DFT results

Within HSE06, H-type lanthanum disilicate (-0.8% uniaxial strain along [010]) is found to have a calculated band gap E$_g$ of 6.89 eV.

C10H24P2O4 in C2/m was studied in mBEEF (remark: doubtful), where its hole effective mass m$_h$* harmonically averaged over directions equals 2.784 m₀.

the V-Pd compound VPd$_2$ in Immm, orthorhombic (-1% biaxial strain in the (010) plane) was studied in HSE06, where its calculated band gap E$_g$ equals 0.00 eV.

C4H10N2S4 in P21/c (+4.5% shear strain between [010] and [001]) was studied in rVV10, where its calculated minimum direct energy gap equals 0.604 eV.

Within rev-vdW-DF2, the Au-Sn-Bi compound AuSnBi in I4mm, tetragonal is found to have a formation energy of -0.03 eV/atom.

Ge2Si in I4/mmm (started as I4/mmm) was studied in r2SCAN, where its density of states N(E) averaged over approximately E$_F$ ± 0.2 eV equals 0.401 states/eV per atom and its average Fermi velocity equals 12.48 10⁵ m/s.

Within mBJ, MgZn2O3 in P-3m1 (+0.8% biaxial strain in the (0001) plane) is found to have a calculated band gap E$_g$ of 3.38 eV. In the lab, MgZn2O3 (alloy, P63mc) shows a band gap of 3.99 eV (film, optical transmission).

YCuP2S6 in P-31c was studied in r2SCAN+D3(BJ) (remark: doubtful), where its hole effective mass m$_h$* harmonically averaged over directions equals 2.332 m₀.

Within MS2, the Fe-Zn compound FeZn$_6$ in Fm$\bar{3}$m, cubic (spins ferromagnetic) is found to have a calculated band gap E$_g$ of 0.00 eV.

platinum vanadium sulfide (PtV$_2$S$_6$) in C2/m, monoclinic was studied in r2SCAN+SOC, where its calculated band gap E$_g$ equals 0.00 eV.

LaScH$_2$I$_4$ in C2/m, monoclinic was studied in rVV10 (remark: doubtful: the result may have an error that comes from the set-up or the analysis), where its hole effective mass m$_h$* harmonically averaged over directions equals 2.154 m₀.

Within PBEsol, rubidium manganese bromide (Rb$_2$MnBr$_4$) in I4/mmm, tetragonal (remark: not the ground state) is found to have a density ρ of 3.878 g/cm^3, a mean nearest-neighbor separation of 2.854 Å, a lattice constant a of 5.280 Å, a lattice parameter c of 16.75 Å and a mean first-shell distance at the Br site of 2.638 Å.

Within HSE06, Si$_2$Ge$_3$ in R3m, rhombohedral (at 4.5 GPa) is found to have a cell volume per atom of 20.6 Å^3/atom.

SnS$_2$ (tin disulfide) in R$\bar{3}$m, rhombohedral (+1% biaxial strain in the (10-10) plane) was studied in r2SCAN+D3(BJ) (remark: doubtful), where its hole effective mass m$_h$* harmonically averaged over directions equals 1.393 m₀.

Within HSE06, NbCu3Al2 in P63/mmc is found to have a density of states N(E) averaged over approximately E$_F$ ± 0.4 eV of 0.273 states/eV per atom.

Within r2SCAN+D3(BJ), NbSnS2Se2 in P-3m1 (+1% biaxial strain in the (0001) plane) is found to have a lattice constant a of 3.617 Å, a lattice parameter c of 12.00 Å, a density ρ of 5.296 g/cm^3, a mean nearest-neighbor separation of 2.591 Å, a minimum first-shell coordination distance d$_{min}$ of Se of 2.623 Å and a longest Se–neighbour distance in the first coordination sphere of 2.623 Å.